DFT results

When V2HfMoSe8 (Cmmm) is calculated with PBE, the volume per atom is 22.7 A^3/atom.
We ran PBEsol on rock-salt SrTe (Fm3̄m) (under biaxial strain of -1.5% in the (001) plane) and found that its lowest Γ-point phonon frequency excluding acoustic modes (imaginary reported as negative) is 113.7 cm-1 and its average ε_∞ is 6.349.
When tetragonal Sb₃Se₂ (P4̄2₁m) (lattice parameters set to Au₃Se₂ values) is calculated with AM05, the D(E) averaged from about 0.2 eV below to about 0.2 eV above E_F is 0.335 states/eV per atom.
When monoclinic AlSc₂N₃ (C2/m) is calculated with PET-OMAD-S (machine-learned potential) (remark: without LO-TO splitting), the highest-frequency Γ mode without LO–TO splitting is 720 cm-1.
When CaIn (Pm-3m) is calculated with LDA (remark: doubtful), the D(E) averaged from about 0.2 eV below to about 0.2 eV above E_F is 0.480 states/eV per atom.
We ran Tersoff (force field) on wurtzite ZnO (under uniaxial strain of -1% in the [11̄00] direction) and found that its volume per atom is 11.8 A^3/atom. In the lab, unstrained ZnO (P63mc) shows a volume of 11.90 Å³/atom (293 K, diffraction).
We ran PBE+SOC on tetragonal NaInO (P4/mmm) and found that its D(E) averaged from about 0.2 eV below to about 0.2 eV above E_F is 0.222 states/eV per atom and its mean carrier speed at the Fermi energy is 5.198 10⁵ m/s.
We ran PBEsol on monoclinic SnZnO₃ (C2/m) (under uniaxial strain of +1% in the [010] direction) (remark: doubtful) and found that its reciprocal of the direction-averaged inverse hole effective mass is 2.829 m_0.
We ran PBE on rhombohedral Al₃InO₆ (R3̄) and found that its computed band gap is 3.74 eV.
When W2Mo (P-3m1) (+0.75% biaxial strain in the (0001) plane) is calculated with PBEsol, the lattice strain perpendicular to the (0001) planes is -0.613 %.
When trigonal ZnMg₂O₃ (P3̄m1) (ε = +3% along [0001], all other strain components zero) is calculated with PBE, the nearest-neighbor distance averaged over all atoms is 2.149 angstrom, the shortest bond length from Mg to its first coordination sphere is 2.137 angstrom and the longest center-to-vertex distance in the Mg coordination polyhedron is 2.154 angstrom.
We ran GFN1-xTB (tight binding) on monoclinic AlGa₂In₃N₆ (Cm) (+1.2% shear deformation between [001] and [010]) and found that its elastic strain energy is 0.235 meV atom⁻¹ and its shearing stress is 0.424 GPa.
When rhombohedral Zr₂Hf₂C₃N (R3m) (ε = +3% along [0001], all other strain components zero) is calculated with PBEsol, the D(E) averaged from about 0.2 eV below to about 0.2 eV above E_F is 0.172 states/eV per atom, the elastic strain energy is 15.76 meV atom⁻¹ and the tension-positive uniaxial stress is 13.79 GPa.
We ran PBEsol on rhombohedral GeSi₅N₈ (R3̄m) and found that its volume per atom is 8.6 A^3/atom.
When orthorhombic SnTiBa₂O₆ (Pmm2) (at 12 GPa) is calculated with rigid-ion Morse (force field) (remark: doubtful), the volume per atom is 12.6 A^3/atom.
When Mn2Fe4CdSn (R-3m) is calculated with MACE-MPA-0 (machine-learned potential), the ΔH_f is 0.26 eV atom⁻¹.
We ran GFN1-xTB (tight binding) on tetragonal SnGeSi₁₄ (P4̄2m) and found that its incompressibility is 83 GPa.
When a sheet of GeBi2Te4 is calculated with r2SCAN (remark: doubtful), the ionization energy is 4.75 eV.
We ran SevenNet-l3i5 (machine-learned potential) on trigonal Ga₂BaSi₂O₈ (P3̄) and found that its incompressibility is 79 GPa.
When tetragonal NbGaPb₂O₆ (P4/mmm) (under biaxial strain of +1% in the (100) plane) is calculated with PBEsol, the reciprocal of the direction-averaged inverse hole effective mass is 0.488 m_0, the elastic strain energy is 2.278 meV atom⁻¹ and the average of the two in-plane principal stresses (tension taken as positive) is 3.177 GPa.
When orthorhombic CoCu₅O₄ (Aea2) is calculated with r2SCAN, the net magnetization is 0.40 μB/atom.
We ran PBEsol on cubic Ni₄Lu₃YSb₄ (P4̄3m) (at 9 GPa) and found that its volume per atom is 18.5 A^3/atom.
When Rb2MnGe2O6 (C2221) is calculated with PBE+U, the max. atomic spin moment m_s is 4.570 Bohr magnetons.
We ran PBEsol on orthorhombic GeSi₃O₈ (Pmmm) (at 5 GPa) and found that its average electron effective mass is 0.44 m_0.